Calculated properties

crystal  symmetry  method  volume per atom [Å3/atom]  observed
ordered Ga₀.₇₅Al₀.₂₅As  Cm  DFT (LDA)  22.3  -
ScAlO3  Cm  SevenNet-l3i5 (machine-learned potential)  11.0  ScAlO3 (Pnma): volume = 9.30 Å³/atom (293 K, diffraction)
ordered Sc₀.₅Al₀.₅N  P4/mmm  PW91  10.1  -
WC-type VN  -  DFT-PBEsol  8.4  VN (Fm-3m): volume = 8.82 Å³/atom (293 K, diffraction)
HfWVIrO₈  Pmmm  DFT-PBEsol  11.1  -
Si₅C₃  P4̄3m  PET-OMAD-S (machine-learned potential)  12.5  -
InGaC₃N₆  R3c  DFT-PBEsol  12.7  -
MnFeCo2  P4/mmm  MEAM (force field)  11.5  -
wurtzite InN  -  DFT-PBEsol  15.5  volume = 15.39 Å³/atom (diffraction)
K₄Ag₂NbVS₈  F222  DFT-PBE  28.2  -
Zr₄CN  Cmmm  PET-MAD-S 1.6 (machine-learned potential)  16.6  -
Y2InAlO6  R3  DFT-PBE  12.6  -
CoNi5Cu2  Pm  EAM (force field)  11.1  -
wurtzite GaP  -  DFT-r2SCAN  20.3  GaP (F-43m): volume = 20.24 Å³/atom (diffraction)
PtNiSi2  P4mm  DFT-PBEsol  12.9  -
Ti₂NbMoSi₈  C222  DFT-PBE  14.1  -
Cu  Fm-3m  PET-MAD-S 1.6 (machine-learned potential)  11.5  volume = 11.83 Å³/atom (diffraction)
La₃LuO₄Cl₄  I4mm  DFT-PBE  19.2  -
Si₂C  Pm  GFN1-xTB (tight binding)  14.3  -
Pb₂Ti₂O₅S  Amm2  PBE+U  16.1  -
Sr₂ZrTiO₆  I4/m  PET-MAD-S 1.6 (machine-learned potential)  12.9  -
Zr2Se3S  P21  PET-MAD-S 1.6 (machine-learned potential)  23.2  -
Lu₃Sc₅Te  P6̄2m  SevenNet-0 (machine-learned potential)  25.8  -
Al₆P₂Sb₃As  Cm  DFT-PBE  25.6  -